When Cd6Se5Te (space group Cm) (-1.6% biaxial strain in the (100) plane) is calculated with LDA, the strain energy per atom is 3.533 meV per atom and the average in-plane stress (tensile positive) is -1.153 GPa.
When Li3Bi (space group P63/mmc) is calculated with MS2, the volume is 20.7 Å³ per atom.
When BaSrTi2O6 (space group Fm-3m) is calculated with WC, the formation energy from the elements is -3.40 eV/atom.
When BiI₃ (space group P3̄1m) is calculated with r²SCAN+rVV10, the calculated minimum direct energy gap is 2.555 eV. Experimentally, BiI3 (R-3) has a smallest direct gap of 1.96 eV (single crystal, spectroscopic ellipsometry).
When ScInN2 (space group R-3m) is calculated with PET-OMat-S (machine-learned potential), the formation energy from the elements is -0.82 eV/atom.
When MnPd₂ (space group Pnma) (uniaxial strain ∥ [001]: +1%) is calculated with GGA-PBE, the calculated electronic band gap is 0.00 eV.
When CoAg2Al (space group P3m1) (spins ferromagnetic) is calculated with GGA-PBE, the formation energy from the elements is 0.04 eV/atom.
We ran PBE0 on HfSn₂SiO₈ (space group P3m1) and found that its calculated electronic band gap is 5.39 eV.
We ran GGA-PBE on 21R-SiC and found that its volume is 10.5 Å³ per atom. Measurements on SiC (P3m1) find a volume of 10.34 Å³/atom (diffraction).
When Ga₂AsBi (space group P4̄m2) (at the lattice parameters of In₂AsBi) is calculated with r²SCAN, the DOS within ~0.2 eV of E_F is 0.453 states/eV per atom and the mean Fermi speed is 8.680 10⁵ m/s.
When CdZnO₂ (space group R3m) is calculated with r²SCAN, the calculated minimum direct energy gap is 0.239 eV.
We ran r²SCAN on Ti₂InN MAX phase (uniaxial strain ∥ [112̄0]: -2.25%) and found that its DOS within ~0.2 eV of E_F is 0.486 states/eV per atom, its strain energy per atom is 5.625 meV per atom and its stress along the uniaxial loading direction (positive for tension) is -5.854 GPa.
When LiAlSn₂O₆ (space group R3) is calculated with rigid-ion Morse (force field), the volume is 10.6 Å³ per atom.
When Ti₂NbVO₈ (space group Cmm2) (uniaxial strain ∥ [010]: +2.4%) is calculated with GGA-PBE, the volume is 11.1 Å³ per atom.
When CuCl₂ (space group Fm3̄m) is calculated with PBE+D4, the formation energy from the elements is -0.13 eV/atom. Experimentally, CuCl2 (C2/m) has a formation enthalpy of -220.1 kJ/mol (298 K).
When TiSiO₄ (space group Cmmm) (uniaxial strain ∥ [001]: +3%) is calculated with HSE, the calculated minimum direct energy gap is 2.708 eV.
We ran HSEsol on InGaN₂ (space group P3m1) (external pressure of 6 GPa) and found that its calculated electronic band gap is 1.40 eV. When In0.5Ga0.5N (alloy, wurtzite, P63mc) is measured, the band gap is 1.75 eV (film, 295 K, optical absorption).
When Tl₂CoFeF₇ (space group Imma) is calculated with PBE+U, the largest on-site spin moment is 4.410 μB.
When Mg₂SSe (space group P4̄m2) (uniaxial strain ∥ [001]: +1.6%) is calculated with GGA-PBEsol, the volume is 24.3 Å³ per atom.
When PtPd₃Si₄ (space group Pm) is calculated with GGA-PBE, the DOS within ~0.2 eV of E_F is 0.254 states/eV per atom.
When Ga2In2AsSb3 (space group Pm) is calculated with GGA-PBEsol, the volume is 29.9 Å³ per atom.
When Cd₂ZnCl₆ (space group P3̄m1) (uniaxial strain ∥ [112̄0]: +3%) is calculated with r²SCAN+D3(BJ), the average electron effective mass is 0.38 m0.
We ran LDA on MgZnO₂ (space group P3m1) (+3% equibiaxial strain in (0001), other strain components zero) and found that its static dielectric constant κ is 8.4.
We ran LDA on GeO₂ (space group I4/m) (remark: doubtful: it includes the strain energy of another functional's geometry) and found that its total energy with respect to the rutile-type structure is 75.45 meV per atom.